First-principles data

We ran r2SCAN on high-temperature BaSiO3 (at a pressure of 6 GPa) and found that its maximum distance from Ba to its first-shell neighbors is 3.051 angstrom and its volume change is -8.446 %.

When HfNb2P [Cmcm] (at 5 GPa) is calculated with BEEF-vdW, the atomic volume is 17.0 Å³ per atom.

When CoNi3Ge2 [#99] (at the lattice parameters of PtNi3Ge2) is calculated with PBEsol, the reflectance R at λ = 589 nm is 58.03 %, the index of refraction at 589 nm is 2.957, the imaginary refractive index (589 nm) is 3.539, the index of refraction at 193 nm is 1.386 and the imaginary refractive index (193 nm) is 1.886.

When KHBr2 [#166] is calculated with PBEsol, the static dielectric constant is 6.7.

When LiAgCrO4 [#82] is calculated with SG4, the optical transition energy (median) is 4.259 eV.

When MgHgPbSnTe4 [#10] is calculated with MACE-MPA-0 (machine-learned potential), the atomic volume is 31.2 Å³ per atom.

We ran PBEsol on Fe3B [#62] and found that its unit cell dimension a is 5.245 angstrom, its length of lattice vector b is 6.522 angstrom, its lattice parameter c is 4.320 angstrom, its crystal density is 8.016 g/cm3, its avg. NN distance rNN is 2.044 angstrom and its minimum distance from Fe to its nearest neighbors is 2.031 angstrom. Measurements on Fe3B (Pnma) find a = 5.43, b = 6.66, c = 4.45 Å (polycrystal, X-ray and electron diffraction, on the paper's own axes). Measurements on Fe3B (phase not stated) find a density of 7.383 g/cm³ (X-ray).

When Pd5Bi [#67] is calculated with PBEsol, the density of states within about 0.4 eV of the Fermi energy is 0.795 states/eV per atom, the Hill shear modulus is 41.42 GPa, the Hill-averaged Young's modulus is 114.8 GPa, the Poisson's ratio from the Hill-averaged bulk and shear moduli is 0.385, the speed of sound (longitudinal, polycrystalline) is 4.158 km s⁻¹ and the isotropic aggregate VS is 1.797 km s⁻¹.